Simulation summary

HSE06 run on Li2HgO2 [I4/mmm, No. 139] finished: calculated band gap = 4.1 eV
HSE06 run on Si2CNF [P3m1, No. 156] finished: calculated band gap = 3.6 eV
r2SCAN run on D019 Ti3In finished: calculated band gap = 0.0 eV
r2SCAN+rVV10 run on GaIrSe [P21/c, No. 14], no spin finished: calculated band gap = 0.1 eV
rev-vdW-DF2 run on Ti2IrH2 [I4/mmm, No. 139] finished: calculated band gap = 0.0 eV
r2SCAN+rVV10 run on MnNi [C2/m] finished: calculated band gap = 0.0 eV [measured: MnNi (L1_0, P4/mmm): band gap 0 eV (a metal, no gap)]
r2SCAN run on CsBaTa2S6 [P-3m1, No. 164] finished: calculated band gap = 0.0 eV
r2SCAN+rVV10 run on RbSeBr3 [P21/m, No. 11] finished: calculated band gap = 1.9 eV
HSE06 run on RbBF4 [I-4] finished: calculated band gap = 10.3 eV
r2SCAN run on RbNaTiO3 [C2/c, No. 15] finished: calculated band gap = 4.1 eV
r2SCAN run on GdIr2Si [Cmcm, No. 63] finished: calculated band gap = 0.0 eV
r2SCAN run on WReNi2Ir2 [P21/m, No. 11] finished: calculated band gap = 0.0 eV
HSE06 run on Ca5In2Te3Cl10 [R-3m, No. 166] finished: calculated band gap = 0.0 eV
HSE06 run on NaBSe2 [C2/m] finished: calculated band gap = 3.2 eV
HSE06 run on Mg2PtO4 [Cmmm, No. 65] finished: calculated band gap = 3.7 eV
HSE06 run on NaSbSe2 [Cc] finished: calculated band gap = 1.4 eV [measured: NaSbSe2 (Fm-3m): band gap 1.3 eV (298 K, approximate)]
HSE06 run on AlV2BO8 [I-4] finished: calculated band gap = 4.8 eV
HSE06 run on Hf5Sn2Te4S8 [C2/m, No. 12] finished: calculated band gap = 0.5 eV
HSEsol run on Li2BaGeSe4 [I-42m, No. 121] finished: calculated band gap = 2.2 eV [measured: band gap 2.4 eV (powder)]
r2SCAN run on NaBiCd2Se4 [P-3m1, No. 164] finished: calculated band gap = 1.4 eV
PBE run on CrTiO3F [Cc] finished: calculated band gap = 1.2 eV
HSE06 run on TlHgSbTe3 [Cmc21, No. 36] finished: calculated band gap = 0.7 eV
HSE06 run on Cs2NiAs2 [Cmcm, No. 63] finished: calculated band gap = 1.6 eV
HSE06 run on RbAuBr3Cl [C2, No. 5] finished: calculated band gap = 2.4 eV
r2SCAN run on CdTa2O6 [P-31m] finished: calculated band gap = 4.0 eV
DD-r2SCANH with spin-orbit coupling run on KBiP2O7 [Cmcm] finished: calculated band gap = 6.4 eV
r2SCAN+rVV10 run on In2Te3 [P21/c, No. 14] finished: calculated band gap = 1.1 eV [measured: In2Te3 (F-43m): band gap 1.2 eV]
r2SCAN+rVV10 run on Rb2InBr5 [Cmcm, No. 63] finished: calculated band gap = 2.6 eV
HSE06 run on Ag2Hg3S4 [P-1, No. 2] finished: calculated band gap = 1.4 eV
r2SCAN+rVV10 run on W3TeSe5 [Cmc21, No. 36] finished: calculated band gap = 1.0 eV
PBE run on PdGa5 [I4/mcm, No. 140] finished: calculated band gap = 0.0 eV [measured: band gap 0 eV (a metal, no gap)]
GW (G0W0@HSE06) run on K4TeO5 [I4, No. 79], start: HSE06 finished: calculated band gap = 5.1 eV